HfTiGe2C4 in P3m1, no. 156, fixed HfTiSi2C4 cell
functional: HSE06 hybrid DFT
calculated energy band gap: 1.95 eV

MgLiVO4 in Cmcm, no. 63
functional: DD-r²SCANH
calculated energy band gap: 6.53 eV
experimental value: band gap 3.43 eV (powder, UV-Vis diffuse reflectance)

wurtzite BeTe, +1.5% biaxial strain parallel to (11-20), zero out-of-plane strain
functional: DD-RSH-CAM
calculated energy band gap: 3.07 eV
experimental value: unstrained BeTe (F-43m): band gap 2.8 eV (indirect)

GaAlNAs in P-4m2, no. 115
functional: vdW-DF3-opt1
calculated energy band gap: 0.00 eV

InAl3As2Sb2 in R3m, -1.5% biaxial strain in the (0001) plane
functional: DD-r²SCANH
calculated energy band gap: 1.32 eV

PdP2O6 in Pmna, no. 53
functional: HSE06 hybrid DFT
calculated energy band gap: 4.03 eV

BaAgO2 in C2/m, no. 12, fixed SrAgO2 cell
functional: BEEF-vdW
calculated energy band gap: 0.47 eV

SrHfV2O8 in P-3m1, no. 164
functional: HSE06 hybrid DFT
calculated energy band gap: 4.67 eV